Calculations on PdIrGe in P-62m, hexagonal with SevenNet-l3i5 (machine-learned potential) yield a bulk modulus of 179 GPa.
Calculations on In2YAl3N6 in Cm with SevenNet-0 (machine-learned potential) yield a bulk modulus of 147 GPa.
Calculations on VFeC in P3m1 with SevenNet-0 (machine-learned potential) yield a bulk modulus of 202 GPa.
With DFT (PBEsol), we obtain for NbZr in Cmmm, orthorhombic a bulk modulus of 130 GPa.
With DFT (r2SCAN), we obtain for TaNbCN in Pmm2 a bulk modulus of 313 GPa.
Measurements on HgSe (F-43m) find a bulk modulus of 51.6 GPa (zinc blende, high-pressure elastic constant measurement). With AM05, we obtain for tiemannite (mercury selenide) a bulk modulus of 48 GPa.
With PET-OMat-S+D3(BJ) (machine-learned potential), we obtain for ordered In<sub>0.25</sub>Ga<sub>0.75</sub>P in P-4m2, tetragonal a bulk modulus of 76 GPa.
Experimentally, Fe (Im-3m) has a bulk modulus of 170 GPa (isothermal). With DFT (PBEsol), we obtain for bcc iron a bulk modulus of 226 GPa.
As measured, GaN (wurtzite, P63mc) has a bulk modulus of 210 GPa (300 K, adiabatic, from the measured elastic constants). Calculations on cubic gallium nitride with PET-MAD-S 1.6 (machine-learned potential) yield a bulk modulus of 189 GPa.
In experiments on InN (wurtzite, P63mc), the bulk modulus is 140 GPa (X-ray). With r2SCAN+D4, we obtain for InN in F-43m a bulk modulus of 141 GPa.
Calculations on ZnCd<sub>2</sub>MgO<sub>4</sub> in Amm2, orthorhombic with MACE-MPA-0 (machine-learned potential) yield a bulk modulus of 103 GPa.
Calculations on GaBaLiF<sub>6</sub> in P312, trigonal with PET-MAD-S 1.6 (machine-learned potential) yield a bulk modulus of 54 GPa.
Calculations on Mg3Cd4O7 in R3m with MACE-MPA-0 (machine-learned potential) yield a bulk modulus of 91 GPa.
Calculations on Mn<sub>2</sub>Y<sub>2</sub>O<sub>7</sub> in Fd-3m, cubic with SevenNet-l3i5 (machine-learned potential) yield a bulk modulus of 182 GPa.
In the lab, CdO (Fm-3m) shows a bulk modulus of 148 GPa (monteponite, 298 K, isothermal, K' fixed at 4). With PET-OMat-S (machine-learned potential), we obtain for rock-salt cadmium oxide a bulk modulus of 123 GPa.
With PBEsol+D3(BJ), we obtain for ordered In<sub>0.5</sub>Ga<sub>0.5</sub>Te in P4/mmm, tetragonal a bulk modulus of 60 GPa.
Calculations on Ni<sub>2</sub>Au in Immm, orthorhombic with MACE-MPA-0 (machine-learned potential) yield a bulk modulus of 158 GPa.
Calculations on MoNb<sub>3</sub>N<sub>4</sub> in P-6m2, hexagonal with PET-OMat-S (machine-learned potential) yield a bulk modulus of 322 GPa.
Calculations on CdMg<sub>3</sub>N<sub>2</sub>I<sub>2</sub> in Cmm2, orthorhombic with DFT (PBEsol) yield a bulk modulus of 56 GPa.
With SevenNet-l3i5 (machine-learned potential), we obtain for AlCuAg<sub>2</sub> in Pmm2, orthorhombic a bulk modulus of 102 GPa.
With DFT (PBEsol), we obtain for Mg3SSeTe in Imm2 a bulk modulus of 46 GPa.
With DFT (r2SCAN), we obtain for Rh2Sb in Fm-3m a bulk modulus of 177 GPa.
In experiments on YZn (Pm-3m), the bulk modulus is 64.2 GPa (single crystal, from single-crystal elastic constants). With DFT (PBE), we obtain for B2 YZn in Pm-3m a bulk modulus of 57 GPa.
With DFT (PBEsol), we obtain for AlAuFeMn in F-43m, cubic a bulk modulus of 175 GPa.